DFT results

When aluminum oxychloride (Pmmn) (+1% [100] uniaxial strain) is calculated with r²SCAN+rVV10, the calculated smallest direct gap is 6.903 eV. We ran GW (G₀W₀@PBE) on Na2SrSnO4 (P-6m2) and found that its calculated smallest direct gap is 2.632 eV. In experiments on unstrained Tl4PbTe3 (tetragonal, I4/mcm), the band gap is 0.19 eV (single crystal, ellipsometry / UV-vis diffuse reflectance). When Tl4PbTe3 (I4/mcm) ((001) biaxial strain, ε∥ = +2.25%, ε⊥ = 0) is calculated with DFT-PBEsol (remark: doubtful: the gap is so narrow that the bands may be crossed or inverted), the calculated smallest direct gap is 0.069 eV. In the lab, unstrained GaS (hexagonal, P63/mmc) shows a smallest direct gap of 3.05 eV. When β-gallium(II) sulfide (P63/mmc) ((0001) plane strained biaxially by +2%) is calculated with HSE06@PBE, the calculated smallest direct gap is 1.938 eV. When CaCl2 (Pnnm) is measured, the band gap is 10.5 eV (single crystal, XPS and quantum yield). We ran B3LYP on rutile-type calcium chloride and found that its calculated smallest direct gap is 7.205 eV. We ran BLYP on scandium aluminate perovskite (Pnma) ((001) plane strained biaxially by -1.2%) and found that its calculated smallest direct gap is 4.758 eV. When NbS2Cl2 (C2/m) is calculated with HSE06@PBE, the calculated smallest direct gap is 2.334 eV. When Sn2Ge2SSe3 (Pm) (+3.6% [010]/[001] shear strain) is calculated with GW (G₀W₀@PBE), the calculated smallest direct gap is 1.185 eV. As measured, unstrained NaF (Fm-3m) has a band gap of 11.5 eV. We ran DFT-PBE on B1 sodium fluoride ((001) plane strained biaxially by -2%) and found that its calculated smallest direct gap is 6.174 eV. We ran PBE+D3(BJ) on Si2GeO6 (C2) (+0.75% [100] uniaxial strain) and found that its calculated smallest direct gap is 4.765 eV. When Zn3InAlO6 (R3m) (+2% uniaxial strain along [0001], other dimensions held) is calculated with HSE06+D3(BJ), the calculated smallest direct gap is 2.966 eV. When Tl2BiAsSnS6 (P3) is calculated with DFT-PBEsol, the calculated smallest direct gap is 1.054 eV. We ran DFT-PBEsol on SnGeSi10 (Cm) and found that its calculated smallest direct gap is 0.232 eV. We ran GFN1-xTB (tight binding) on GeSi5 (C2/m) and found that its calculated smallest direct gap is 0.444 eV. Experiment gives In3Al2P5 (alloy, P63mc) a band gap of 2.23 eV (nanostructure, 300 K, photoluminescence). We ran r²SCAN+D4 on In3Al2P5 (I-4m2) (+2% biaxial strain in the (001) plane, other dimensions held) and found that its calculated smallest direct gap is 1.613 eV. We ran GFN1-xTB (tight binding) on ordered Ge0.75Si0.25 (P3m1) ((0001) plane strained biaxially by -1.2%) (remark: doubtful: the gap is so narrow that the bands may be crossed or inverted) and found that its calculated smallest direct gap is 0.528 eV.